{"compound": "SiO₂", "space_group": "P1", "system": "(001) biaxial strain, ε = +1%", "method": "DFT (PBEsol)", "remark": "doubtful", "hole effective mass (harmonic mean over directions) [m_0]": 4.777}
{"compound": "löllingite-type RuAs₂", "system": "(001) biaxial strain, ε = +2%", "method": "r2SCAN meta-GGA", "remark": "doubtful", "hole effective mass (harmonic mean over directions) [m_0]": 1.012}
{"compound": "GaAlS₃", "space_group": "Pmn2₁", "method": "DFT (PBEsol)", "hole effective mass (harmonic mean over directions) [m_0]": 1.130}
{"compound": "ZrTi2O6", "space_group": "C2", "method": "DFT (PBEsol)", "remark": "doubtful", "hole effective mass (harmonic mean over directions) [m_0]": 1.868}
{"compound": "InGa₃P₄", "space_group": "R3m", "system": "uniaxially strained by -2.4% along [11̄00]", "method": "DFT-LDA", "hole effective mass (harmonic mean over directions) [m_0]": 0.221, "E_strain [meV/atom]": 4.795, "σ_uniaxial (tensile > 0) [GPa]": -3.043}
{"compound": "NaLiI₆O₁₆", "space_group": "P4̄", "method": "DFT (PBE)", "remark": "doubtful", "hole effective mass (harmonic mean over directions) [m_0]": 3.512}
{"compound": "Bi₂ScAlO₆", "space_group": "P4/mmm", "method": "DFT (PBE)", "remark": "doubtful", "hole effective mass (harmonic mean over directions) [m_0]": 1.488}
{"compound": "InGa2N3", "space_group": "P3m1", "method": "GLLB-SC", "hole effective mass (harmonic mean over directions) [m_0]": 0.378}
{"compound": "Na₅Cl₄I", "space_group": "P4/mmm", "method": "DFT-LDA", "remark": "doubtful", "hole effective mass (harmonic mean over directions) [m_0]": 0.562}
{"compound": "Ba₃CdSn₄O₁₂", "space_group": "Pmm2", "method": "DFT (PBE)", "hole effective mass (harmonic mean over directions) [m_0]": 1.696}
{"compound": "ScAlO3", "space_group": "R32", "method": "DFT-LDA", "remark": "doubtful", "hole effective mass (harmonic mean over directions) [m_0]": 1.737}
{"compound": "cubic CsPbBr₃", "system": "uniaxially strained by +3% along [110]", "expt.": "unstrained CsPbBr3 (Pnma): hole mass = 0.24 m_e (single crystal, angle-resolved photoelectron spectroscopy)", "method": "LAK", "hole effective mass (harmonic mean over directions) [m_0]": 0.219, "E_strain [meV/atom]": 1.584, "σ_uniaxial (tensile > 0) [GPa]": 0.421}
{"compound": "Al₃AsSb₂", "space_group": "Cm", "method": "DFT (PBE)", "hole effective mass (harmonic mean over directions) [m_0]": 0.192}
{"compound": "Ge₂HfSnO₆", "space_group": "I4mm", "system": "at 6 GPa", "method": "DFT (PBE)", "hole effective mass (harmonic mean over directions) [m_0]": 0.970}
{"compound": "MoWS₄", "system": "2D sheet, +1.5% in-plane uniaxial strain perpendicular to the shortest lattice vector", "method": "DFT (PBE)", "hole effective mass (harmonic mean over directions) [m_0]": 2.619, "E_strain [meV/atom]": 2.430, "uniaxial stress as force per unit width (positive for tension) [N/m]": 1.877}
{"compound": "LaYO₃", "space_group": "P3̄m1", "method": "DFT-LDA", "hole effective mass (harmonic mean over directions) [m_0]": 7.561}
{"compound": "Al₂TeSe", "space_group": "R3m", "method": "PBEsol+D3(BJ)", "hole effective mass (harmonic mean over directions) [m_0]": 0.271}
{"compound": "cubic CdF₂", "system": "at 12 GPa", "method": "DFT (PBE)", "hole effective mass (harmonic mean over directions) [m_0]": 2.817}
{"compound": "GeSiO₄", "space_group": "P321", "method": "DFT (PBEsol)", "remark": "doubtful", "hole effective mass (harmonic mean over directions) [m_0]": 2.158}
{"compound": "Cu₂CdTiTe₄", "space_group": "I4̄2m", "system": "uniaxially strained by -1% along [110]", "method": "DFT (PBEsol)", "remark": "doubtful: the gap is so narrow that the bands may be inverted", "hole effective mass (harmonic mean over directions) [m_0]": 1.038}
{"compound": "SrCa₄S₅", "space_group": "R3̄m", "method": "DFT (PBEsol)", "hole effective mass (harmonic mean over directions) [m_0]": 0.477}
{"compound": "CdZnSSe", "space_group": "P3m1", "system": "+3.6% uniaxial strain along [0001]", "method": "PBE+D3(BJ)", "hole effective mass (harmonic mean over directions) [m_0]": 0.220, "E_strain [meV/atom]": 8.208, "σ_uniaxial (tensile > 0) [GPa]": 3.261}
{"compound": "In₄Te₂SeS", "space_group": "P3m1", "method": "PBE+D3(BJ)", "remark": "doubtful: the gap is so narrow that the bands may be inverted", "hole effective mass (harmonic mean over directions) [m_0]": 0.090}
{"compound": "TiSiO₄", "space_group": "Cmmm", "method": "PW91", "hole effective mass (harmonic mean over directions) [m_0]": 1.903}